Computed values

* Li2PdC6 in R-3m: HSE06 static dielectric constant 6.4
* Mg3K2Te4 in Pm: r²SCAN+rVV10 static dielectric constant 8.7
* AlMgCaNaS4 in Pc: r2SCAN static dielectric constant 7.1
* TiCuGd2O6 in P21/m: r²SCAN+U, with HSE06's ε∞ static dielectric constant 31.2
* ZrZnPN in P3m1: r²SCANh static dielectric constant 33.6
* CsReO4 in I41/a: PBE0 static dielectric constant 5.4
* Ta2TiO4N2 in P-1: r²SCANh static dielectric constant 25.4
* W2HfMg4O12 in R-3: r2SCAN static dielectric constant 28.1
* Mn3ScO6 in Ia-3: r²SCAN, with HSE06's ε∞ static dielectric constant 14.9
* Ga2InN3 in Cmc21: r²SCANh static dielectric constant 10.6
* Ca4CrIrV2O12 in P-1: r²SCAN+U, with HSE06's ε∞ static dielectric constant 52.3
* MnSiO3 in P21/c: r²SCAN+U, with HSE06's ε∞ static dielectric constant 8.5 [experimental value: MnSiO3 (rhodonite, P-1): static permittivity = 7.1]
* LiAl4O8H3 in Pm: r2SCAN static dielectric constant 8.2
* LuTaO4 in I41md: HSE06 static dielectric constant 43.9 [experimental value: LuTaO4 (M'-type fergusonite, P2/a, P2/c): static permittivity = 16.2 (ceramic, 300 K, infrared reflectivity fit)]
* Zr5Lu8O22 in Amm2: r²SCAN0 static dielectric constant 10.0
* aluminum perrhenate (AlRe3O12) in R3: r²SCANh static dielectric constant 4.1
* double perovskite Sr2AlTaO6 in Fm-3m: PBE0 static dielectric constant 24.3 [experimental value: static permittivity = 12]
* Al7BN8 in P3m1: r2SCAN static dielectric constant 9.0
* zinc titanium nitride (ZnTiN2) in P3m1: r²SCANh static dielectric constant 205.1
* BaLaScZrO6 in C2/m: r2SCAN static dielectric constant 41.1
* PbRe2O8 in P-3: r2SCAN static dielectric constant 12.0
* Cu3Tb3Sb4 in I-43d: r2SCAN static dielectric constant 30.4
* Ti4Cu3Li2K3O12 in C2/m: r²SCAN+U static dielectric constant 21.7
* Ca5SrO6 in C2/m: PBE0 static dielectric constant 15.3
* Si4C3 in I213: r²SCANh static dielectric constant 10.9
* lead bromochloride (PbBrCl) in Pnma: r2SCAN static dielectric constant 53.8
* Pb2TiPoO6 in R3m: HSE06 static dielectric constant 40.5
* gamma-MnS in P63mc: r²SCAN+rVV10, with HSE06's ε∞ static dielectric constant 7.5 [experimental value: static permittivity = 8.2 (γ)]
* BaZnO4 in F222: HSE06 static dielectric constant 16.5
* Ga2GeSi2As2Se2 in P21: r²SCANh static dielectric constant 11.9
* GaBeAsTe in Pna21: r²SCAN+rVV10 static dielectric constant 11.0
* V5Nb3O20 in P1: r²SCAN+U static dielectric constant 27.6